According to MACE-MPA-0 (machine-learned potential), Al8Cu2Ni2W3Ru (#69) has a cell volume per atom of 13.7 Å3/atom.

According to PET-MAD-S 1.6 (machine-learned potential), ordered MgSe0.8Te0.2 (#160) (remark: without LO-TO splitting) has a top zone-centre optical mode of 329 cm⁻¹.

According to PET-OMAD-S (machine-learned potential), AlNb4 (#69) has a cell volume per atom of 17.2 Å3/atom.

According to DFT-LDA, ordered Cs1.5Rb0.5Se (#72) (remark: doubtful: it includes the strain energy of another functional's geometry) has a relative energy E_rel (reference: P-4m2 ordering) of -0.300 meV per atom.

According to r2SCAN+rVV10, PtHf2Se3Te3 (#8) (uniaxially strained by +1.6% along [100]) has a computed band-gap energy of 0.50 eV.

At the r²SCAN level, hexagonal Mn5Ge3 (+2.4% (0001) biaxial strain) shows a density of states N(E) averaged over approximately EF ± 0.4 eV of 0.423 states/eV per atom, a spin polarization near the Fermi level of -20.97 % and a maximum atom-resolved spin moment of 3.448 Bohr magnetons. When unstrained Mn5Ge3 (hexagonal D8_8 Mn5Si3-type, P63/mcm) is measured, the ordered moment is 2.6 μB (for Mn, magnetometry).

According to rSCAN, antiperovskite TlSc3C (remark: doubtful: it includes the strain energy of another functional's geometry) has a formation energy per atom of -0.81 eV/atom.

At the MACE-MPA-0 (machine-learned potential) level, ScAl2P6 (P6/mmm) (remark: doubtful: it relaxed to a cell whose proportions differ from the given one's by over 8%) shows a cell volume per atom of 19.2 Å3/atom.

According to optB88-vdW, ZnLaGe (#194) has a density of states N(E) averaged over approximately EF ± 0.2 eV of 0.735 states/eV per atom.

According to GGA-PBEsol, NbPt2 (Fd-3m) has a formation energy per atom of -0.30 eV/atom.

At the r²SCAN level, Ga2As2Se3Te3 (#10) (uniaxially strained by +1% along [010]) shows a computed band-gap energy of 0.00 eV.

At the rev-vdW-DF2 level, HfTiS4 (C2/m) (remark: doubtful: the gap is so narrow that the bands may be inverted) shows a hole effective mass (harmonic mean over directions) of 0.321 m_0.

According to GGA-PBEsol, potassium hydroxide (#160) has a computed minimum direct energy gap of 3.502 eV.

At the GGA-PBEsol level, Bi2Ba4S (#139) (under 3 GPa) shows a hole effective mass (harmonic mean over directions) of 0.416 m_0.

At the HSE level, strontium zirconate (#63) ([100], [001] shear strain component = +3.6%) shows a computed minimum direct energy gap of 5.075 eV, a ΔE vs. the undeformed cell of 5.009 meV per atom and a τ_shear of 3.212 GPa.

At the AK13 level, Zn2Pb2SeTe3 (#115) (at the lattice parameters of Cd2Zn2SeTe3) shows a median energy of optical excitations of 4.494 eV.

At the vdW-DF2 level, AsSe2 (#12) (under 2 GPa) shows a cell volume per atom of 27.0 Å3/atom.

According to HSE, Ba2MgUO6 (Fm-3m) (+1% biaxial strain in the (111) plane) has a computed band-gap energy of 3.92 eV.

According to non-SCC DFTB (tight binding), orthorhombic tridymite (silica) (#20) has a cell volume per atom of 13.9 Å3/atom. In the lab, SiO2 (C2221) shows a volume of 15.08 Å³/atom (diffraction).

According to GGA-PBEsol, Al2Cu2PtIrHf2 (#115) has a density of states N(E) averaged over approximately EF ± 0.2 eV of 0.494 states/eV per atom.

At the HSE12s level, In2Ag2MgSr (#164) shows a cell volume per atom of 25.4 Å3/atom.

At the r²SCAN level, a sheet of AlScCl6 (under an in-plane biaxial strain of +1.5%) shows an average nearest-neighbor distance ⟨dNN⟩ of 2.359 Å, a vertical distance between the top and bottom atoms of 2.709 Å, a shortest Al–neighbor distance in the first coordination shell of 2.339 Å and a distance from Al to its farthest first-shell neighbor of 2.339 Å.

According to r²SCAN, SnTiBa2O6 (#123) has a computed band-gap energy of 2.25 eV.

According to HISS, Sn4CuPd2Co (#156) has a density of states N(E) averaged over approximately EF ± 0.2 eV of 0.398 states/eV per atom.